{"compound": "CaHfNi4Si4", "space_group": "C2/m", "system": "-1% uniaxial strain along [100]", "method": "PBEsol", "volume [Å³/atom]": 13.9}
{"compound": "wurtzite AlSb", "space_group": "P63mc, no. 186", "system": "(0001)-plane biaxial strain: +1.6%", "method": "PBE", "volume [Å³/atom]": 30.8, "lab value": "unstrained AlSb (F-43m): volume = 28.86 Å³/atom (diffraction)"}
{"compound": "tetragonal NbHfSr2O6", "space_group": "I4/m, no. 87", "system": "(100)-plane biaxial strain: -1.5%", "method": "PBEsol", "volume [Å³/atom]": 13.0}
{"compound": "PtNiGe2", "space_group": "Pmc21", "system": "+1.2% biaxial strain in the (001) plane", "method": "PBE", "volume [Å³/atom]": 15.5}
{"compound": "monoclinic Mn2CdMgO4", "space_group": "Pm, no. 6", "method": "PBEsol", "volume [Å³/atom]": 13.5}
{"compound": "tetragonal Al2AsN", "space_group": "P4/mmm, no. 123", "method": "LDA", "volume [Å³/atom]": 13.3}
{"compound": "zinc-blende BP", "space_group": "F-43m", "method": "PBE", "volume [Å³/atom]": 11.8, "lab value": "volume = 11.68 Å³/atom (diffraction)"}
{"compound": "tetragonal RuHfSr2O6", "space_group": "I4/m, no. 87", "system": "-1.2% axial strain in the [110] direction", "method": "PBE", "volume [Å³/atom]": 13.0}
{"compound": "Zn2SiO4 phase II", "method": "SevenNet-0+D3(BJ) (machine-learned potential)", "volume [Å³/atom]": 11.6, "lab value": "Zn2SiO4 (R-3): volume = 12.52 Å³/atom (diffraction)"}
{"compound": "TiV3O8", "space_group": "Cm", "system": "-1.2% biaxial strain in the (001) plane", "method": "PBEsol", "volume [Å³/atom]": 11.1}
{"compound": "In6NP3Sb2", "space_group": "P3m1", "system": "-0.8% uniaxial strain along [1-100]", "method": "PBE", "volume [Å³/atom]": 27.6}
{"compound": "defect chalcopyrite Al2CdSe4", "space_group": "I-4, no. 82", "method": "PBEsol", "volume [Å³/atom]": 25.3, "lab value": "volume = 25.20 Å³/atom (diffraction)"}
{"compound": "trigonal Al2NP", "space_group": "P3m1, no. 156", "system": "(10-10)-plane biaxial strain: -2.25%", "method": "LDA", "volume [Å³/atom]": 14.2}
{"compound": "R8 Ge", "method": "Tersoff (force field)", "volume [Å³/atom]": 20.9, "lab value": "Ge (Fd-3m): volume = 22.64 Å³/atom (298 K, diffraction)"}
{"compound": "hexagonal Ti3SeS2", "space_group": "P-6m2, no. 187", "system": "-1% axial strain in the [0001] direction", "method": "PBE", "volume [Å³/atom]": 15.6}
{"compound": "trigonal Ni5Pt3Ge2Si2", "space_group": "P3m1, no. 156", "method": "PET-OMat-S (machine-learned potential)", "volume [Å³/atom]": 13.4}
{"compound": "tetragonal CdAs2", "space_group": "I4122, no. 98", "method": "PBEsol+D3(BJ)", "volume [Å³/atom]": 23.5}
{"compound": "orthorhombic NbTi2N3", "space_group": "Pmmn, no. 59", "method": "r2SCAN", "volume [Å³/atom]": 9.9}
{"compound": "rhombohedral ZrHf2S6", "space_group": "R-3, no. 148", "method": "vdW-DF-cx", "volume [Å³/atom]": 21.5}
{"compound": "InTe", "space_group": "C2/m", "method": "PET-OMat-S+D3(BJ) (machine-learned potential)", "volume [Å³/atom]": 30.5, "lab value": "InTe (Fm-3m): volume = 29.22 Å³/atom (diffraction)"}
{"compound": "orthorhombic AgInO", "space_group": "Cmme, no. 67", "method": "LDA", "volume [Å³/atom]": 17.1}
{"compound": "cubic Lu2Si2O7", "space_group": "Fd-3m, no. 227", "system": "-0.5% axial strain in the [110] direction", "method": "MACE-MPA-0 (machine-learned potential)", "volume [Å³/atom]": 9.9, "lab value": "unstrained Lu2Si2O7 (C2/m): volume = 12.51 Å³/atom (293 K, diffraction)"}
{"compound": "rhombohedral NbTaLiKO6", "space_group": "R3, no. 146", "method": "LDA", "volume [Å³/atom]": 11.9}
{"compound": "cubic CoMo2", "space_group": "Fm-3m, no. 225", "system": "external pressure of 16 GPa", "method": "AM05", "volume [Å³/atom]": 14.2}
{"compound": "hexagonal Zr2SrBaSe6", "space_group": "P-6m2, no. 187", "method": "PBEsol", "volume [Å³/atom]": 26.8}
{"compound": "orthorhombic TaZrHf2O8", "space_group": "Pmm2, no. 25", "method": "PBEsol", "volume [Å³/atom]": 10.8}
{"compound": "trigonal Cd2AsCl", "space_group": "P3m1, no. 156", "system": "external pressure of 6 GPa", "method": "PET-OMat-S (machine-learned potential)", "volume [Å³/atom]": 24.9}
{"compound": "trigonal TaSi3C2Ge2", "space_group": "P3m1, no. 156", "method": "PBE", "volume [Å³/atom]": 15.1}
{"compound": "monoclinic Ga3In2P3As2", "space_group": "Cm, no. 8", "system": "(100)-plane biaxial strain: -1.5%", "method": "PBE", "volume [Å³/atom]": 23.6}
{"compound": "β-TeO3", "system": "external pressure of 10 GPa", "method": "PBE+D3(BJ)", "volume [Å³/atom]": 11.3, "lab value": "TeO3 (R-3c) at ambient pressure: volume = 11.27 Å³/atom (diffraction)"}
{"compound": "monoclinic In2GeSnO7", "space_group": "Cm, no. 8", "method": "LDA", "volume [Å³/atom]": 13.4}
{"compound": "tetragonal ordered Sn0.5Ge0.25Si0.25", "space_group": "P-4m2, no. 115", "system": "-1% axial strain in the [110] direction", "method": "LAK", "volume [Å³/atom]": 29.3}